Simulation summary

tetragonal AgAl2AsTe2 (space group I-4m2, #119) / r2SCAN meta-GGA / mean atomic volume 27.9 Å³ per atom
In<sub>4</sub>BPSb<sub>4</sub> (space group R3m, no. 160) / r2SCAN meta-GGA / E<sub>f</sub> 0.18 eV atom⁻¹
AgNiP (space group F-43m) / LAK / mean atomic volume 15.9 Å³ per atom
CuIrLaCa (space group Amm2, no. 38) / PET-MAD-S 1.6 (machine-learned potential) / G<sub>VRH</sub> 23.08 GPa / Young's modulus (Voigt–Reuss–Hill average) 61.40 GPa / VRH Poisson's ratio 0.330 / aggregate compressional wave velocity V<sub>P</sub> 3.434 km/s / transverse sound velocity v<sub>t</sub> of the polycrystalline aggregate 1.729 km/s / θ<sub>D</sub> from the mean sound velocity 201.9 K
HfOSe (space group P4/nmm, no. 129) / GGA-PBEsol (remark: without LO-TO splitting) / maximum zone-center phonon frequency (no LO-TO splitting) 551 cm-1
Cr<sub>2</sub>Ta (space group Fd-3m, no. 227) / r2SCAN meta-GGA / D<sub>calc</sub> 11.61 g/cm^3 / mean nearest-neighbour (NN) spacing 2.573 Å / cell length a 6.883 Å / average distance from the Ta site to its 16 nearest neighbors 2.885 Å [measured: a = 6.961 Å (MgCu2 type (C15), low-temperature form, X-ray diffraction); Cr2Ta (C14, P63/mmc): density = 11.2 g/cm³]
SnSrK<sub>2</sub>S<sub>4</sub> (space group I-42m, no. 121), -3% (001) biaxial strain / GGA-PBEsol / min. optical phonon freq. at Γ (imag. as negative) 74.24 cm-1 / ε<sub>∞</sub> (isotropic average) 5.029 / static refractive index n(0) averaged over directions 2.243 / birefringence (n<sub>e</sub> − n<sub>o</sub>) 0.076
Sn<sub>2</sub>VTa (space group I4mm, no. 107) / rVV10 / density of states within about 0.4 eV of the Fermi energy 0.823 states/eV per atom
InAlSe2 (space group Pnma) / HSE06 hybrid DFT / theoretical band gap 1.33 eV
CrV<sub>3</sub> (space group Immm, no. 71) / r2SCAN meta-GGA / density of states within about 0.2 eV of the Fermi energy 1.177 states/eV per atom / Fermi-surface average of v<sub>F</sub> 3.368 10⁵ m/s
Pt<sub>3</sub>Ti<sub>2</sub> (space group C2/m, no. 12) / r2SCAN meta-GGA (remark: without LO-TO splitting) / maximum zone-center phonon frequency (no LO-TO splitting) 283 cm-1
PtIrMoTa (space group Pmmm, no. 47) / optB88-vdW / mean atomic volume 15.7 Å³ per atom
AlAuS<sub>2</sub> (space group R-3m, no. 166) / MACE-MPA-0 (machine-learned potential) / elastic tensor component C<sub>44</sub> 18.12 GPa / VRH Poisson's ratio 0.332
Zn<sub>3</sub>CdBe<sub>3</sub>Se<sub>7</sub> (space group R3m, no. 160) / r2SCAN meta-GGA / min. optical phonon freq. at Γ (imag. as negative) 27.79 cm-1 / average κ<sub>L</sub> at room temperature 8.406 W/mK / lattice thermal conductivity perpendicular to the c axis at room temperature 10.14 W/mK / c-axis component of the lattice thermal conductivity tensor at room temperature 4.934 W/mK / direction-averaged lattice contribution to the thermal conductivity at room temperature with every element isotopically pure 8.856 W/mK
AlGaSrTe<sub>4</sub> (space group P4/nbm, no. 125) / r2SCAN+D3(BJ) / directional harmonic mean hole mass ⟨1/m<sub>h</sub>*⟩⁻¹ 0.287 m₀
8H-zinc sulfide (space group P6<sub>3</sub>mc, no. 186), -2.4% (10-10) biaxial strain / HISS / mean atomic volume 19.0 Å³ per atom [measured: unstrained ZnS (8-layer polytype, P63mc): volume = 19.71 Å³/atom (diffraction)]
Ru<sub>2</sub>Ge<sub>3</sub> (space group P-4c2, no. 116) / HSE06 hybrid DFT / cell length a 5.707 Å / unit-cell edge length c 9.228 Å / D<sub>calc</sub> 9.283 g/cm^3 / mean nearest-neighbour (NN) spacing 2.400 Å / d<sub>min</sub>(Ge–first shell) 2.375 Å / longest Ge bond length in the first coordination shell 2.583 Å [measured: a = 5.67, c = 9.184 Å (diffraction); Ru2Ge3 (orthorhombic, Pbcn): density = 9.23 g/cm³]
GeSi<sub>5</sub> (space group P3m1, no. 156) / GGA-PBEsol / min. optical phonon freq. at Γ (imag. as negative) 83.49 cm-1 / average κ<sub>L</sub> at room temperature 59.33 W/mK / lattice thermal conductivity perpendicular to the c axis at room temperature 66.12 W/mK / direction-averaged lattice contribution to the thermal conductivity at room temperature with every element isotopically pure 65.91 W/mK
YPt2Zn (space group P4/mmm) / GGA-PBEsol / theoretical band gap 0.00 eV
cesium oxide (space group P4<sub>2</sub>/mnm, no. 136) / DFT-LDA / theoretical band gap 0.00 eV [measured: Cs2O (R-3m): band gap = 2.1 eV (n-type, approximate)]
TiSiC<sub>2</sub> (space group P3m1, no. 156), at p = 3 GPa / r2SCAN meta-GGA / cell length a 3.224 Å / unit-cell edge length c 5.102 Å / D<sub>calc</sub> 3.614 g/cm^3 / mean nearest-neighbour (NN) spacing 1.907 Å / d<sub>min</sub>(C–first shell) 1.867 Å / longest C bond length in the first coordination shell 2.104 Å
PbSn<sub>8</sub>Si (space group I-4, no. 82) / PET-OMAD-S (machine-learned potential) / G<sub>VRH</sub> 17.69 GPa / Young's modulus (Voigt–Reuss–Hill average) 46.44 GPa / elastic tensor component C<sub>11</sub> 61.02 GPa / elastic tensor component C<sub>12</sub> 29.20 GPa / elastic tensor component C<sub>13</sub> 33.23 GPa / elastic tensor component C<sub>33</sub> 57.81 GPa
SnZrScN (space group P6<sub>3</sub>mc, no. 186) / r2SCAN meta-GGA / ρ(300 K) 22.6 uOhm cm
AlInPSb (space group R3m, no. 160), -2.4% (0001) biaxial strain / r2SCAN meta-GGA / mean atomic volume 26.3 Å³ per atom
Sn<sub>2</sub>V<sub>6</sub>O (space group P-3m1, no. 164) / GGA-PBEsol (remark: without LO-TO splitting) / maximum zone-center phonon frequency (no LO-TO splitting) 578 cm-1
ZrTi3S8 (space group R-3m), at 6 GPa / PBEsol+DMFT / maximum long-time d-shell magnetic moment in the paramagnetic phase 0.031 μB / largest unscreened (instantaneous) d-shell local moment 1.451 μB
PtNaPS<sub>4</sub> (space group I4/mcm, no. 140) / r2SCAN meta-GGA / electron effective mass m* 0.56 m₀
CdSb<sub>2</sub>PbO<sub>6</sub> (space group R3, no. 146) / HSE06 hybrid DFT / theoretical E<sub>g</sub>^dir 2.607 eV
WCoCu (space group Imm2), on the lattice of WCoPt / PET-OMat-S (machine-learned potential) (remark: without LO-TO splitting) / maximum zone-center phonon frequency (no LO-TO splitting) 205 cm-1
GaHg<sub>2</sub>AgSe<sub>4</sub> (space group I-42m, no. 121) / PET-OMat-S+D3(BJ) (machine-learned potential) / min. optical phonon freq. at Γ (imag. as negative) 18.04 cm-1
LaZrNbO6 (space group P312) / DD-RSH-CAM / theoretical band gap 6.61 eV
NbZr<sub>6</sub> (space group R-3, no. 148) / HSE06 hybrid DFT / density of states within about 0.2 eV of the Fermi energy 1.062 states/eV per atom